Computed values

Within r²SCAN, orthorhombic Na2FeN2 (space group Ibam) is found to have an atomic volume of 12.9 Å³ per atom. Within r²SCAN, tetragonal La2Pt4AuGe3 (space group P-4m2) is found to have an atomic volume of 20.0 Å³ per atom. rhombohedral Rb2Pd3PtO6 (space group R-3m) was studied in r²SCAN, where its atomic volume equals 17.8 Å³ per atom. Within r²SCAN+U+rVV10, HgCoCl4 (space group P-42c) is found to have an atomic volume of 26.6 Å³ per atom. monoclinic Tl3Ca2CeSe6 (space group C2/m) was studied in r²SCAN+rVV10, where its atomic volume equals 28.5 Å³ per atom. Within r²SCAN+rVV10, monoclinic Ba12GaSi3S20 (space group Pm) is found to have an atomic volume of 26.9 Å³ per atom. Within r²SCAN+rVV10, orthorhombic LaY4Se6 (space group Cmcm) is found to have an atomic volume of 25.4 Å³ per atom. Within r²SCAN, monoclinic WMoSi4 (space group C2/m) is found to have an atomic volume of 13.4 Å³ per atom. Within r²SCAN, monoclinic MoCrAs3 (space group C2/m) is found to have an atomic volume of 17.1 Å³ per atom. cubic SnV4Te8 (space group F-43m) was studied in r²SCAN+rVV10, where its atomic volume equals 27.7 Å³ per atom. Within r²SCAN, Y3RhPt2InGe2 (space group Amm2) is found to have an atomic volume of 19.9 Å³ per atom. monoclinic Hf5S8 (space group C2/m) was studied in r²SCAN, where its atomic volume equals 20.9 Å³ per atom. hexagonal Mg3Ni2PtIn3 (space group P-62m) was studied in r²SCAN, where its atomic volume equals 17.3 Å³ per atom. orthorhombic TiGe (space group Pnma) was studied in r²SCAN, where its atomic volume equals 15.9 Å³ per atom. Within r²SCAN, tetragonal Ca2Pd5In (space group I4/mmm) is found to have an atomic volume of 17.8 Å³ per atom. orthorhombic NiPS (space group Pca2_1) was studied in r²SCAN, where its atomic volume equals 14.2 Å³ per atom. Measurements on NiPS (P213) find a volume of 14.16 Å³/atom (diffraction). Within r²SCAN, trigonal AgCdRhCl6 (space group P-31c) is found to have an atomic volume of 23.1 Å³ per atom. monoclinic RhIr2Ga8 (space group C2/m) was studied in r²SCAN, where its atomic volume equals 16.5 Å³ per atom. monoclinic Na2CePuBr8 (space group P2/m) was studied in r²SCAN+U, where its atomic volume equals 34.6 Å³ per atom. La4Rh3Ga16 (space group P4/mmm) was studied in r²SCAN, where its atomic volume equals 19.5 Å³ per atom. Within r²SCAN, monoclinic Ti2Se3 (space group Cc) is found to have an atomic volume of 20.3 Å³ per atom. CuFe3(PO4)4 (space group Pm) was studied in r²SCAN+U, where its atomic volume equals 11.7 Å³ per atom. K2PuPd3H12 (space group R-3m) was studied in r²SCAN, where its atomic volume equals 11.5 Å³ per atom. Within r²SCAN, LuPdSn (space group P-62m) is found to have an atomic volume of 20.8 Å³ per atom. Within r²SCAN, Zr2CuGe2 (space group C2/m) is found to have an atomic volume of 17.2 Å³ per atom. Within r²SCAN+rVV10, orthorhombic Rb2CuICl3 (space group Aea2) is found to have an atomic volume of 30.5 Å³ per atom. triclinic C7H5ClN2O2 (space group P-1) was studied in r²SCAN+rVV10, where its atomic volume equals 11.1 Å³ per atom. In the lab, it shows a volume of 12.06 Å³/atom (298 K, diffraction). monoclinic La3Co2Ni4 (space group C2/m) was studied in r²SCAN, where its atomic volume equals 19.4 Å³ per atom. Within r²SCAN+U, monoclinic Na2Ca3PuO6 (space group C2/m) is found to have an atomic volume of 13.7 Å³ per atom. monoclinic Y4AuAsTe2 (space group P2/m) was studied in r²SCAN+rVV10, where its atomic volume equals 27.1 Å³ per atom. tetragonal cobalt(II) telluride (CoTe) (space group P4/nmm) was studied in r²SCAN+rVV10, where its atomic volume equals 22.0 Å³ per atom. Within r²SCAN, orthorhombic Sc3Zr3In2 (space group Pmmm) is found to have an atomic volume of 22.7 Å³ per atom.